cubic niobium nitride / PBE+D3 / lattice constant a 4.384 Å [expt.: a = 4.382 Å (diffraction)]
rhenium trichloride (ReCl<sub>3</sub>) (space group R-3m) / optB88-vdW / lattice constant a 10.310 Å / lattice constant c 20.044 Å [expt.: a = 10.27, c = 20.37 Å]
CuAl2-type iron digermanide / r2SCAN / spin moment of Fe 2.10 μB [expt.: ordered moment 1 μB (for Fe, 4.2 K, approximate)]
gadolinium monosilicide (GdSi) (space group Pnma) / MACE-MPA-0 (a learned potential that was trained on PBE), at its own relaxed structure and not DFT's / formation energy -0.81 eV per atom
CdMoTeO6 (space group P-421m), on the r2SCAN+rVV10 structure / HSE06 with spin-orbit coupling / theoretical band gap 4.28 eV [expt.: band gap 3.59 eV (tetragonal)]
K<sub>2</sub>AgIn<sub>3</sub>Se<sub>6</sub> (space group C2/c) / r2SCAN+D3 / volume 29.9 Å³ per atom [expt.: volume 29.69 Å³/atom (293 K, diffraction)]
Ba<sub>2</sub>SmInTe<sub>5</sub> (space group Cmc2<sub>1</sub>) / r2SCANh / volume 37.5 Å³ per atom [expt.: volume 35.76 Å³/atom (153 K, diffraction)]
Ba<sub>2</sub>HgS<sub>5</sub> (space group Pnma) / PBE0 / lattice constant a 12.196 Å / lattice constant b 8.755 Å / lattice constant c 8.451 Å [expt.: a = 12.19, b = 8.677, c = 8.371 Å (293 K, diffraction, on the paper's own axes)]
half-Heusler ErPdSb / vdW-DF-cx (remark: 4f levels left out) / theoretical least direct gap 0.91 eV
TlSe-type thallium indium ditelluride / PBE / lattice constant a 8.712 Å / lattice constant c 7.313 Å [expt.: a = 8.494, c = 7.181 Å (diffraction)]
Heusler Co<sub>2</sub>FeGa / HSE06 / volume 12.1 Å³ per atom [expt.: volume 11.80 Å³/atom (diffraction)]
rock-salt europium telluride (space group Fm-3m) / vdW-DF3-opt2 / net magnetic moment 3.50 μB per atom
α-bismuth telluride / r2SCAN / longitudinal speed of sound 2.27 km/s / transverse speed of sound 1.35 km/s / Debye temperature 126 K [expt.: longitudinal speed of sound 2.8 km/s (polycrystal, 300 K, resonant ultrasound), transverse speed of sound 1.55 km/s (polycrystal, 300 K, resonant ultrasound), Debye temperature 165 K (from elastic constants, ultrasound)]
orthorhombic yttrium orthoferrite (space group Pnma) / BLYP / formation energy -2.55 eV per atom
ZrSiS (space group P4/nmm) / optB88-vdW / volume 17.2 Å³ per atom [expt.: volume 16.95 Å³/atom (diffraction)]
L12-ordered CoPt<sub>3</sub> / vdW-DF-cx / spin moment of Co 1.96 μB / spin moment of Pt 0.32 μB [expt.: ordered moment 1.64 μB (Cu3Au type, for Co, atomically ordered), ordered moment 0.26 μB (L1_2 ordered, for Pt, bulk, chemically ordered, polarized neutron scattering)]